Computed values

SrGaBi [Pnma], (110) surface, 8.4 Å film | PBEsol+D3(BJ) (remark: doubtful: it includes the strain energy of another functional's geometry) | specific surface energy 0.79 J/m^2
H6AsNO4 [I-42d, tetragonal] | DD-r²SCANH | theoretical widest DOS gap near the Fermi level EF 8.855 eV | theoretical gap between the highest occupied and lowest unoccupied levels 8.855 eV
magnesium boronitride [P4/mmm, tetragonal], Cd dopant on a B site, 1/4 substitution | optB86b-vdW+U (remark: doubtful: a missing or small moment may come from starting with too little spin, or none) | net spin magnetization integrated over the cell 0.017 μ_B | highest spin magnetic moment among all atomic sites 0.002 μ_B
HfTi2MoN4 [P-3m1], neutral Hf-on-Ti antisite, 32-atom cell | rMS-RPBEl | electronic DOS in a window of about ±0.4 eV centered on the Fermi energy 0.440 states/eV per atom
La3CuSiSe7 [P63, hexagonal], Bi dopant on a Se site (site 2 of 3), 1/14 substitution | r2SCAN meta-GGA | energy of substitution 3.54 eV
Ga5P2Sb3 [Imm2, orthorhombic] | HSEsol | theoretical direct band gap 0.745 eV | hole effective mass (harmonic mean over directions) 0.130 m_0 [experimental value: GaP0.40Sb0.60 (alloy, zinc blende, F-43m): band gap = 1.04 eV (film, 300 K, spectroscopic ellipsometry)]
Y3PSb2 [I4/mmm, tetragonal], (100) face, 8.4-Å-thick slab | WC | electronic DOS in a window of about ±0.2 eV centered on the Fermi energy 0.264 states/eV per atom
CaY2Cu2Al7 [C2/m, monoclinic], neutral missing Al atom (7-fold site), 36-site supercell | HSE06 hybrid DFT | electronic DOS in a window of about ±0.4 eV centered on the Fermi energy 0.356 states/eV per atom
Mg2VBr6 [C2/m, monoclinic] | PET-OMat-S+D3(BJ) (machine-learned potential) | E_f -1.53 eV atom⁻¹
Zr3IrRhAuZn3 [P3], neutral Rh-on-Zr antisite, 27-atom cell, from the pure elements | AM05 (remark: doubtful: it includes the strain energy of another functional's geometry) | ΔEf 1.85 eV
CdHgSeTe [Pmc21, orthorhombic], (110) face, 7.7-Å-thick slab | HISS (remark: doubtful: it includes the strain energy of another functional's geometry) | specific surface energy 0.20 J/m^2
SrRh2Al2 [P4/nmm], (100) surface, 8.6 Å film | r2SCAN meta-GGA | electronic DOS in a window of about ±0.2 eV centered on the Fermi energy 0.488 states/eV per atom
Eu3GaO6 [Cmc21, orthorhombic] | r2SCAN meta-GGA | highest spin magnetic moment among all atomic sites 5.893 μ_B
Cd3HgS3Se [R3m, rhombohedral], Ga dopant on a Hg site, 1/4 substitution | r2SCAN meta-GGA | energy of substitution -0.49 eV
ZrNbBi [Fmmm, orthorhombic] | PET-OMat-S (machine-learned potential) | polycrystalline shear modulus in the Voigt-Reuss-Hill approximation 16.53 GPa | Young's modulus (Voigt–Reuss–Hill average) 46.99 GPa | Poisson's ratio (Hill) 0.422 | longitudinal wave velocity of the polycrystalline aggregate 3.580 km s⁻¹ | aggregate shear-wave velocity VS 1.318 km s⁻¹ | Debye temperature from elastic wave velocities 157.0 K
Fe3As [Pm-3m, cubic], (111) face, 6.2-Å-thick slab | HSEsol | magnetic moment per atom 2.25 μB per atom
CoPt3, (111)-oriented film, roughly 11 Å in thickness, outermost Co sites occupied by Ti | GGA-PBEsol | vacuum work function 5.37 eV
Y3Zr3TaN8 [R-3m], Hf substituting for Zr, 1 in 12 | optB88-vdW | electronic DOS in a window of about ±0.4 eV centered on the Fermi energy 0.180 states/eV per atom
Mg2Ge2Se2STe3 [Cm, monoclinic] | GGA-PBEsol (remark: doubtful: the cell and its end members may not have kept one structure) | formation energy referenced to the Cm phases of Mg2Ge2Se3Te3 and Mg2Ge2S3Te3 -10.65 meV per atom
Nb2Mo4IrRh [Pm, monoclinic] | r²SCAN+SOC (remark: doubtful: it includes the strain energy of another functional's geometry) | formation energy referenced to the Ama2 phases of NbMo2Ir and NbMo2Rh -1.982 meV per atom
Cd8TeSe4S3 [Cm, monoclinic] | HSE06 hybrid DFT | E_f -0.71 eV atom⁻¹
MoPt5 [P-62m], neutral Pt vacancy (next to 3 Mo and 9 Pt), 36-atom cell | HSE06 hybrid DFT | electronic DOS in a window of about ±0.4 eV centered on the Fermi energy 0.780 states/eV per atom
beta-niobium subcarbide [P-31m, trigonal], (11-20) face, 8.1-Å-thick slab | GGA-PBEsol | specific surface energy 3.52 J/m^2
InAl4P3Sb2 [R3m, rhombohedral], (11-20) face, 8.2-Å-thick slab | PET-OMAD-S (machine-learned potential) | specific surface energy 0.64 J/m^2